{"compound": "Gd3KO2NBr3", "space_group": "Fmmm", "method": "PBEsol ΔSCF, scaled to measurement", "estimated energy of the first Ce³⁺ 4f–5d absorption band [eV]": 2.50}
{"compound": "Al5La3O12", "space_group": "Ia-3d", "method": "PBEsol ΔSCF, scaled to measurement", "estimated energy of the first Ce³⁺ 4f–5d absorption band [eV]": 2.30}
{"compound": "GdKCs2H6", "space_group": "Fm-3m", "method": "r²SCAN+U ΔSCF, scaled to measurement", "estimated energy of the first Ce³⁺ 4f–5d absorption band [eV]": 2.17}
{"compound": "Ba2LuSi2O2Se4F3", "space_group": "P4/mmm", "method": "PBEsol ΔSCF, scaled to measurement", "estimated energy of the first Ce³⁺ 4f–5d absorption band [eV]": 2.69}
{"compound": "GdK2Br5", "space_group": "Pnma", "method": "r²SCAN+U ΔSCF, scaled to measurement", "estimated energy of the first Ce³⁺ 4f–5d absorption band [eV]": 3.57}
{"compound": "HfCaSr3O6", "space_group": "R-3c", "method": "PBEsol ΔSCF, scaled to measurement", "estimated energy of the first Ce³⁺ 4f–5d absorption band [eV]": 2.10}
{"compound": "YNaSiO4", "space_group": "Pnma", "method": "r²SCAN+U ΔSCF, scaled to measurement", "estimated energy of the first Ce³⁺ 4f–5d absorption band [eV]": 3.45}
{"compound": "BaInI3", "space_group": "Pnma", "method": "PBEsol ΔSCF, scaled to measurement", "estimated energy of the first Ce³⁺ 4f–5d absorption band [eV]": 3.44}
{"compound": "CaBaLiKH6", "space_group": "F-43m", "method": "r²SCAN+U ΔSCF, scaled to measurement", "remark": "in a strongly distorted host", "estimated energy of the first Ce³⁺ 4f–5d absorption band [eV]": 1.97}
{"compound": "GdKO2", "space_group": "R-3m", "method": "r²SCAN+U ΔSCF, scaled to measurement", "estimated energy of the first Ce³⁺ 4f–5d absorption band [eV]": 2.36}
{"compound": "SrBaSF2", "space_group": "Amm2", "method": "r²SCAN+U ΔSCF, scaled to measurement", "estimated energy of the first Ce³⁺ 4f–5d absorption band [eV]": 3.62}
{"compound": "ScSrLiN2", "space_group": "P21/c", "method": "r²SCAN+U ΔSCF, scaled to measurement", "estimated energy of the first Ce³⁺ 4f–5d absorption band [eV]": 1.89}
{"compound": "Al2BeGd2CaSi2O12", "space_group": "I41/acd", "method": "r²SCAN+U ΔSCF, scaled to measurement", "estimated energy of the first Ce³⁺ 4f–5d absorption band [eV]": 2.45}
{"compound": "YGd3O6", "space_group": "R-3", "method": "r²SCAN+U ΔSCF, scaled to measurement", "estimated energy of the first Ce³⁺ 4f–5d absorption band [eV]": 3.16}
{"compound": "BeLa2Li4SiO8", "space_group": "P-42m", "method": "PBEsol ΔSCF, scaled to measurement", "estimated energy of the first Ce³⁺ 4f–5d absorption band [eV]": 3.07}
{"compound": "AlSr2PN4", "space_group": "I-4", "method": "r²SCAN+U ΔSCF, scaled to measurement", "estimated energy of the first Ce³⁺ 4f–5d absorption band [eV]": 2.60}